Simulation summary

compound; space group; system; functional; remark; result; measured
RbTlZn2As2; P-3m1; -; DFT (PBEsol); -; "arithmetic mean of the Voigt and Reuss shear moduli 22.81 GPa; VRH Young's modulus 56.96 GPa; elastic constant C11 97.76 GPa; elastic constant C12 36.21 GPa; elastic constant C13 16.54 GPa"; -
SnS2; Fd-3m; -; DFT (PBEsol); -; m_h* (harmonic average over directions) 0.799 m₀; -
NbCu2; I4/mmm; -; DFT (PBEsol); -; "average DOS within approximately ±0.2 eV of the Fermi level 0.697 states/eV per atom; average Fermi velocity 5.758 10⁵ m/s; arithmetic mean of the Voigt and Reuss shear moduli 61.31 GPa; VRH Young's modulus 164.7 GPa; elastic constant C11 242.4 GPa; elastic constant C12 134.1 GPa"; -
Ta5Hf2; I4/mmm; -; PET-OMAD-S (machine-learned potential); without LO-TO splitting; ω_max(Γ) 158 1/cm; -
stannite CZSiS; -; -; GW (G₀W₀@HSE06); -; theoretical E_g^dir 2.524 eV; Cu2ZnSiS4 (wurtz-stannite, Pmn21): smallest direct gap = 3.39 eV (single crystal, E perpendicular to c, extrapolated to 0 K, piezoreflectance)
CdTiN2; Pna21; -; SG4; doubtful: it includes the strain energy of another functional's geometry; heat of formation -0.66 eV/atom; -
Co3CuNi4; Cm; under biaxial strain of -3% in the (001) plane; EAM (force field); -; V/N 10.7 A^3/atom; -
BeZnSe2; Cm; +0.8% uniaxial deformation along [010]; DFT (r2SCAN); -; theoretical energy gap 3.03 eV; -
Ba3NbFe2S9; P-3m1; under 2 GPa; DFT (r2SCAN); -; "lattice constant a 6.720 Å; cell length c 8.289 Å; volumetric mass density 4.636 g/cm3; average nearest-neighbor distance 2.570 Å; shortest Fe–neighbor distance in the first coordination shell 2.329 Å; maximum distance from Fe to its first-shell neighbors 2.401 Å"; -
C6H6N2O2Te; P-1; under 2 GPa; rVV10; -; theoretical E_g^dir 1.885 eV; -
lutetium lithium fluoride; P2/c; -; DFT (r2SCAN); -; theoretical energy gap 7.49 eV; LiLuF4 (scheelite, I41/a): band gap = 11.0 eV
Ba2LaSbO6; Fm-3m; -; DFT (LDA); -; theoretical E_g^dir 4.108 eV; -
CaNi2AlAs; I-4m2; -; hybrid DFT (HSE06); doubtful: it includes the strain energy of another functional's geometry; heat of formation -0.49 eV/atom; -
FePt5; P4/mmm; moments aligned ↑↑↓; DFT (PBEsol); -; net magnetic moment μ 0.16 μB/atom; -
Ca2NiO3F; P4/nmm; cell parameters taken from Sr2NiO3F; DFT (r2SCAN); -; "average nearest-neighbor distance 2.147 Å; avg. NN distance at the Ca site (9 neighbors) 2.642 Å"; -
Mg2CdHg2Te5; C2; -; CAM-B3LYP; doubtful: it includes the strain energy of another functional's geometry; ΔE relative to the C222 configuration 0.641 meV atom⁻¹; -
pilsenite (Bi4Te3); R-3m; -; DFT (PBEsol); -; V/N 33.7 A^3/atom; volume = 34.22 Å³/atom (diffraction)
MgSiCl6; R-3; -; PET-MAD-S 1.6 (machine-learned potential); -; "arithmetic mean of the Voigt and Reuss shear moduli 26.77 GPa; VRH Young's modulus 64.38 GPa; elastic constant C11 64.00 GPa; elastic constant C12 11.09 GPa; elastic constant C13 23.54 GPa; elastic constant C33 88.71 GPa"; -
UNiCu4; F-43m; -; DFT (r2SCAN); -; "Poisson's ratio from the Hill-averaged bulk and shear moduli 0.321; polycrystalline longitudinal elastic wave velocity v_l 4.743 km/s; polycrystalline shear wave velocity 2.437 km/s; Debye temperature derived from elastic moduli 341.0 K"; -
MnFe2PtNi2; P4mm; -; PBEsol+DMFT; -; "highest long-lived on-site d-electron moment in the paramagnetic (PM) phase 3.394 Bohr magnetons; largest instantaneous d-shell magnetic moment 3.586 Bohr magnetons"; -
Na2H11PO8; Pmn21; +1.5% uniaxial strain along [100]; HSE06+D3(BJ); -; theoretical energy gap 7.17 eV; -
CuFeBr2I2; P1; under biaxial strain of +2% in the (010) plane; DFT (r2SCAN); doubtful; m_e* 5.07 m₀; -
Ag6Ge2O7; P21; +2% uniaxial strain along [001]; r²SCAN+D3(BJ); -; V/N 14.3 A^3/atom; unstrained Ag6Ge2O7 (P21): volume = 14.50 Å³/atom (diffraction)
Ti3CoPd2Ge3; Amm2; under biaxial strain of -0.5% in the (001) plane; DFT (PBEsol); -; "average DOS within approximately ±0.2 eV of the Fermi level 0.818 states/eV per atom; strain-induced change in total energy 0.755 meV atom⁻¹; avg. in-plane stress (+ = tension) -1.292 GPa"; -